Simulation summary

crystal  theory  volume [Å³ per atom]  lab value
Magnus's green salt (Pt(NH3)2Cl2)  r2SCAN+rVV10  11.5  volume = 11.83 Å³/atom (293 K, diffraction)